Computed values

At the DFT (PBEsol) level, L10 AgPd (P4/mmm) shows an aggregate shear-wave velocity VS of 2.053 km/s and a Debye temperature from elastic constants of 276.0 K.

According to DFT-LDA, orthorhombic FeB4 has an E_f of -0.22 eV/atom.

According to HSE06@PBE, neutral fluorine at an interstitial site in alpha-cristobalite GeO2 (P4_12_12) (24-atom supercell) has a theoretical highest occupied to lowest unoccupied eigenvalue gap of 2.650 eV, a net magnetic moment of the simulation cell (spin only) of 1 μB and a maximum atom-resolved spin moment of 0.374 μB.

At the DFT (PBE) level, the (11-20) surface of β-CuCl (film thickness 5.7 Å) shows a mean nearest-neighbour (NN) spacing of 2.249 Å, a vertical distance between the film's topmost and bottommost nuclei of 4.405 Å and a shortest nearest-neighbor distance of 2.237 Å.

At the optB88-vdW level, the (001) surface of CrB-type CaSi (Cmcm) (film thickness 7.8 Å) shows an electron work function of 3.73 eV.

According to DFT (PBEsol), a neutral lithium monovacancy in rock-salt LiCl (32-atom supercell) has an avg. 1NN radial relaxation around the defect (+ outward, − inward) of 0.064 Å and a largest displacement magnitude among host-lattice atoms of 0.067 Å.

At the MS2 level, a (101) surface slab of LaFe2P2 (approximately 7 Å thick, indexed in the ordered unit cell, with Bi on the outermost P sites) shows an electron work function of 4.32 eV.

According to DFT (PBEsol), Zn5S2Se2Te (Imm2) (remark: without LO-TO splitting) has an ω_max(Γ) of 302 1/cm.

According to DFT (PBE), neutral interstitial gallium in trigonal GaAlN2 (P3m1) (36-atom supercell, elemental reference states) has a ΔEf of 8.82 eV.

At the DFT (PBEsol) level, the (100) surface of AgCu2AuSn2 (I4mm) (8.2 Å film) shows an electron work function of 4.45 eV.

According to WC, the (010) surface of GaAl3PAs3 (Cm) (8.0 Å film) has a theoretical lowest direct bandgap of 1.431 eV.

At the r2SCAN meta-GGA level, a neutral sodium-on-antimony antisite in cubic NaSb2 (Fd-3m) (supercell of 48 atoms, under antimony-rich conditions) (remark: doubtful: the cell's symmetry or starting geometry may have kept it from a lower structure) shows a ΔEf of -0.12 eV.

At the DFT (PBE) level, the (10-10) surface of hexagonal Sn2CGe (P6_3mc) (film thickness 16.9 Å) shows a theoretical band gap of 0.00 eV.

Experiment gives Ti6BSi2 (P-62m) a volume of 14.86 Å³/atom (diffraction). At the PET-OMat-S (machine-learned potential) level, hexagonal Ti6BSi2 (P-62m) shows a volume of 14.7 Å3/atom.

At the DFT (PBEsol) level, trigonal Co3Ni4Cu3 (P3m1) shows a unit-cell parameter a of 2.467 Å and a lattice parameter c of 20.22 Å.

According to HSE06@PBE, the (11-20) surface of trigonal SnSi5 (P3m1) (d_slab = 4.0 Å, hydrogen termination) has an electron affinity χ of 2.71 eV.

According to LAK, SiSe2 (Fdd2) has an electron effective mass of 2.15 m_0.

At the DFT (PBEsol) level, MgInGaSnN4 (Pm) shows a volume of 13.6 Å3/atom.

According to MS2, the (11-20) surface of rhombohedral Pb5S4Se (R-3m) (film thickness 8.4 Å) has an electron affinity χ of 3.32 eV.

According to DFT (PBEsol), aluminum incorporated on the germanium sublattice (next to 5 Si, 2 Ta and 3 W) in orthorhombic TaWGe2Si2 (Amm2) (1-in-12 replacement) has a substitution energy E_sub of -0.03 eV.

According to PBE+D3(BJ), the (001) surface of paratellurite (TeO2) (film thickness 9.3 Å) has a surface energy γ of 0.92 J/m^2.

At the HSE06 hybrid DFT level, iron incorporated on the tungsten sublattice in trigonal WMoS2Se2 (P3m1) (1-in-4 replacement) shows a net magnetic moment of the simulation cell (spin only) of 2 μB and a maximum atom-resolved spin moment of 3.006 μB.

At the r2SCAN meta-GGA level, In substituting for Si (next to 1 Ge and 3 Sn) in Si2GeSn (P3m1) (5.56% In) shows a unit-cell parameter a of 4.074 Å, a lattice parameter c of 6.817 Å, a ⟨d⟩ from the doped site to its 4 NNs of 2.669 Å and a relative change in mean atomic volume of 1.198 %.

According to DFT (PBE), rhombohedral Al4P2AsSb (R3m) has a unit-cell parameter a of 4.055 Å, a lattice parameter c of 39.90 Å, a mass density of 3.214 g/cm³, a mean nearest-neighbour (NN) spacing of 2.442 Å and a shortest nearest-neighbor distance of 2.388 Å.

Experimentally, GaTe0.5Se0.5 (alloy, monoclinic, C2/m) has a band gap of 1.8 eV (nanostructure, photoluminescence). According to DFT-LDA, an isolated sheet of hexagonal Ga2TeSe (P6_3mc) (3L) has a theoretical lowest direct bandgap of 0.551 eV.

According to DFT (PBE), a neutral Ir interstitial in fcc Ir (Fm-3m) (27-atom cell, from the pure elements) (remark: doubtful: it includes the strain energy of another functional's geometry) has a ΔEf of 13.27 eV.

According to DFT (PBE), the (100) surface of MnP-type PtSi (film thickness 8.4 Å) (remark: doubtful: it includes the strain energy of another functional's geometry) has a surface energy γ of 1.51 J/m^2.

At the DFT-LDA level, neutral interstitial fluorine in tetragonal ZnF2 (supercell of 24 atoms, under zinc-rich conditions) (remark: doubtful: it includes the strain energy of another functional's geometry) shows a ΔEf of 4.55 eV.

According to DFT (PBEsol), arsenic incorporated on the selenium sublattice in orthorhombic Sn2S3Se (Ima2) (1-in-4 replacement) (remark: doubtful) has a substitution energy E_sub of 1.62 eV.

At the DFT (PBEsol) level, the (001) surface of gamma-TiCu (film thickness 5.8 Å) shows a surface energy γ of 2.90 J/m^2.

According to DFT (PBE), a neutral copper-on-phosphorus antisite in tetragonal LiCu2P2 (I4/mmm) (25-atom supercell) has an avg. 1NN radial relaxation around the defect (+ outward, − inward) of 0.089 Å and a largest displacement magnitude among host-lattice atoms of 0.165 Å.

At the PET-OMAD-S (machine-learned potential) level, bromine incorporated on the sulfur sublattice in cubic ZnS (1-in-16 replacement) shows a substitution energy E_sub of 1.01 eV.